[r2SCAN+U] monoclinic wolframite-type CuWO₄ (remark: without LO-TO splitting): highest Γ-point phonon frequency = 923 cm-1 [experiment: CuWO4 (P-1): highest zone-centre phonon 906 cm⁻¹ (single crystal, Raman scattering)]
[DFT (r2SCAN)] MgAu3 (space group Pm-3m): root mean square Fermi velocity = 12.82 10⁵ m/s, unscreened plasma frequency along a = 8.51 eV, plasma frequency along the b axis = 8.51 eV, plasma frequency along the c axis = 8.51 eV
[r2SCAN+DMFT at 600 K with a fixed double counting, paramagnetic, with an assumed rate for phonons] FeZn3 (space group R-3m), double counting: fixed, bands: r2scan, kelvin: 600: S (DMFT, 600 K) = -49 uV/K
[r2SCAN+DMFT at 600 K] RbRu₂O₆ (space group Fd3̄m), double counting: following, bands: r2scan, kelvin: 600: relative resistivity variation (assumed scattering rate 1/τ → 0.1/τ) = 44 %, κel (DMFT, PM phase, T = 600 K) = 7.5 W/(m K)
[DFT (r2SCAN)] Cr3CN2 (space group P4/mmm): shear modulus μ = 133 GPa, Young's modulus = 326 GPa
[r2SCAN with the gap of HSE06, with independent particles] K₈Ba₄Y₄Se₁₁SI₃Br (space group Pm): optical constant k of the film at 193 nm = 1.19, film refractive index at 193 nm = 2.23
[DFT (r2SCAN)] Mo2O3F (space group P21): total magnetic moment per atom = 0.00 μB per atom
[DFT (r2SCAN)] Ac₄AsS₃ (space group I4/mmm): density = 7.55 g cm⁻³, decomposition energy (negative if stable) = -4 meV atom⁻¹, E_coh per atom = 5.41 eV atom⁻¹, density of states at the Fermi level = 0.42 per eV per atom
[Boltzmann equation in r2SCAN+rVV10] Sc₁₀O₆Se₉ (space group C2/m), temperature: 300: direction-averaged lattice thermal conductivity κL at room temperature from dispersion-corrected r2SCAN = 4.6 W/(m K), minimum over directions of the lattice thermal conductivity κl at room temperature from r2SCAN Boltzmann transport = 4.40 W/(m K), lattice thermal conductivity anisotropy ratio κ_max/κ_min at room temperature (BTE, r2SCAN) = 1.11, average frequency-normalised phonon broadening at room temperature from r2SCAN including dispersion interactions = 1.6 %, fraction of the phonon thermal conductivity carried by interband tunneling at room temperature (r2SCAN BTE) = 8.52 %
[DFT (r2SCAN)] Hf₃TiB₂C₃ (space group P3m1): density = 10.58 g cm⁻³, decomposition energy (negative if stable) = 76 meV atom⁻¹, E_coh per atom = 7.60 eV atom⁻¹, density of states at the Fermi level = 0.19 per eV per atom
[strained cells' stresses (r2SCAN)] sulvanite-type Cu₃VTe₄ (space group P4̄3m), temperature: 600, bands: hse06, carriers: electrons, doping: 19: longitudinal elastic constant supplied to AMSET = 61 GPa
[DFT (r2SCAN)] LaNiGa₂ (space group Cmmm): total magnetic moment per atom = 0.00 μB per atom
[DFT (r2SCAN)] YAlN₂ (space group P3₁21): compression modulus = 166 GPa
[r2SCAN+U] CsNiO₂ (space group I4̄2d): total magnetic moment per atom = 0.00 μB per atom
[r2SCAN+U] Ag₂TiO₃ (space group C2/c): E_f = -1.74 eV atom⁻¹
[Boltzmann equation in PET-MAD, on a structure that the potential relaxed and DFT didn't] ordered ZnSe₀.₅S₀.₅ (space group P4̄m2), temperature: 300: average lattice thermal conductivity at room temperature from the Boltzmann transport equation with a machine-learned potential = 20.04 W/(m K), largest principal value of the lattice thermal conductivity tensor at room temperature (machine learning interatomic potential, phonon BTE) = 20.62 W/(m K), Boltzmann-transport lattice thermal conductivity κl along the poorest-conducting direction at room temperature from a machine-learned force field = 18.88 W/(m K), highest-to-lowest directional ratio of lattice thermal conductivity κl at room temperature obtained by solving the BTE with a machine learning potential (MLP) = 1.09, Tr(κL)/3 of the isotope-pure crystal at room temperature from the phonon Boltzmann equation with an ML interatomic potential = 21.01 W/(m K), MLIP-predicted mean relative line width of the phonon modes at room temperature from the Peierls-Boltzmann equation = 1.30 %
[DFT (r2SCAN)] Ba₃Au₄Al₄ (space group Immm): E_f = -0.62 eV atom⁻¹
[r2SCAN+rVV10] CsLiBe2I3BrCl2 (space group C2): volume per atom = 32.4 Å³/atom
[DFT (r2SCAN)] Na₆NiSi₂ (space group P3̄m1): volume per atom = 29.8 Å³/atom
[Boltzmann equation in PET-MAD, on a structure that the potential relaxed and DFT didn't] ordered IrSb₁.₅As₁.₅ (space group R3̄), temperature: 300, grain: 50: average lattice thermal conductivity at room temperature from the Boltzmann transport equation with a machine-learned potential = 13.63 W/(m K), largest principal value of the lattice thermal conductivity tensor at room temperature (machine learning interatomic potential, phonon BTE) = 14.43 W/(m K), Boltzmann-transport lattice thermal conductivity κl along the poorest-conducting direction at room temperature from a machine-learned force field = 13.23 W/(m K), highest-to-lowest directional ratio of lattice thermal conductivity κl at room temperature obtained by solving the BTE with a machine learning potential (MLP) = 1.09, Tr(κL)/3 of the isotope-pure crystal at room temperature from the phonon Boltzmann equation with an ML interatomic potential = 13.69 W/(m K), MLIP-predicted mean relative line width of the phonon modes at room temperature from the Peierls-Boltzmann equation = 0.33 %
[r2SCAN+rVV10] MgAl3SiP5 (space group C222), (510) surface (remark: may be polar): E_surf = 1.11 J/m2
[r2SCAN+U with independent particles and r2SCAN+U's gap] Ti₂O₃ (space group Cc): polarization-dependent absorption edge shift = 0.11 eV, independent-particle electronic dielectric constant = 7.04, absorption coefficient at 589 nm = 38.74 per μm, theoretical maximum solar cell efficiency for a film 30 nm thick = 14.3 % [experiment: Ti2O3 (R-3c): electronic permittivity 27.7 (along c, IR reflectance oscillator fit)]
[hybrid DFT (HSE06)] Pt4Ge3As2Te3 (space group R3): theoretical electronic band gap = 0.25 eV
[DFT (r2SCAN)] NiCu₂Al₆ (101) surface (space group I4/mmm), no spin: E_surf = 1.57 J/m2
[DFT (r2SCAN)] Si₄₁C₃₉ (space group P4̄): shear modulus μ = 195 GPa, Young's modulus = 452 GPa
[PBEsol, with HSE06's band energies] zinc-blende CdSe (space group F-43m), carriers: holes: hole mobility μh along the most favorable axis, calculated with full matrix elements = 52 cm² V⁻¹ s⁻¹, weighted hole mobility μ(m*_DOS/me)^(3/2) = 62 cm² V⁻¹ s⁻¹, momentum relaxation time τm for holes = 23 fs, abs(S) at nh = 10¹⁸ cm⁻³ (same model) = 480 uV/K, acoustic-phonon contribution to the hole resistivity, to the nearest 5% = 10 %, m*_DOS,h (HSE06 bands) = 1.11 m_e
[DFT (r2SCAN)] VSiB (space group Cmcm), spin-orbit: if heavy: ρ(300 K) for 8 nm × 8 nm wire (r2SCAN, SOC-corrected where applicable) = 25.3 μΩ cm
[DFT (r2SCAN)] SrMg2TeO6 (space group C2/m): volume per atom = 14.1 Å³/atom
[DFT (r2SCAN)] HfSnC₆ (space group P6₃mc): shear modulus μ = 14 GPa, Young's modulus = 37 GPa
[DFT (r2SCAN)] PON (space group I4̄3m): E_f = -1.27 eV atom⁻¹ [experiment: PON (alloy, I-42d): formation enthalpy -371.7 kJ/mol (298 K, high-temperature solution calorimetry in sodium molybdate melt)]
[r2SCAN+rVV10] (NF₃)(CF₄) (space group R3m): volume per atom = 13.9 Å³/atom
[hybrid DFT (HSE06)] Al3BS6 (space group Pc): theoretical minimum direct band gap = 3.62 eV